Computed values

DFT (PBEsol) run on orthorhombic RuMnCaP2 [F222, orthorhombic] finished: net magnetization = 0.16 μB/atom
PET-OMat-S (machine-learned potential) run on rhombohedral Al2B2P3Sb [R3m, rhombohedral] finished: C44 = 53.89 GPa, polycrystalline Poisson's ratio ν (Hill average) = 0.236, calculated Vickers hardness (empirical relation) = 9.167 GPa, longitudinal acoustic velocity (polycrystalline average) = 7.242 km/s, polycrystalline transverse sound velocity = 4.255 km/s, Debye temperature (elastic) = 536.1 K
HSE06 hybrid DFT run on monoclinic Pd15NiY4P8 [C2, monoclinic] finished: near-Fermi-level density of states (DOS, window half-width ≈ 0.4 eV) = 0.293 states/eV per atom
r2SCAN meta-GGA run on orthorhombic NbLa3O7 [Cmcm, orthorhombic], neutral Nb monovacancy, 44-atom cell finished: net spin magnetisation per cell = 5 μ_B, maximum local spin moment = 0.855 μ_B
DFT (PBEsol) run on hexagonal FeGe [P6/mmm] finished: net magnetization = 0.64 μB/atom [expt.: FeGe (cubic B20, P213): saturation moment per atom 0.5 μB]
MS1 run on orthorhombic CuGe2P3 [Imm2, orthorhombic] finished: computed electronic band gap = 0.00 eV [expt.: CuGe2P3 (phase not stated): band gap 0.9 eV (298 K)]
GAM run on CdCN2 [R-3m], (11-20) surface, 5.3 Å film finished: VBM depth below vacuum = 4.88 eV
SG4 run on (11-20) trigonal CuBaTeO6 surface [P312, trigonal], 10.3 Å film finished: EA = 6.49 eV
DFT (PBEsol) run on rhombohedral SnGe4S2Se3 [R3m, rhombohedral], neutral Ge monovacancy (site 1 of 4), 40-atom cell finished: mean radial displacement of the defect's first coordination shell (positive outward) = 0.039 angstrom, maximum host-atom displacement Δr_max = 0.366 angstrom
DFT-LDA run on trigonal Ga3NPAs [P3m1, trigonal], neutral As monovacancy (site 1 of 2), 36-atom cell finished: maximum local spin moment = 0.299 μ_B
HISS run on hexagonal Ga3PdCa3Ge2 [P-62m, hexagonal] finished: computed electronic band gap = 0.00 eV
r2SCAN meta-GGA run on SnGe3SeTe3 [Pm], Ag substituting for Sn, 1 in 4 finished: energy of substitution = 0.41 eV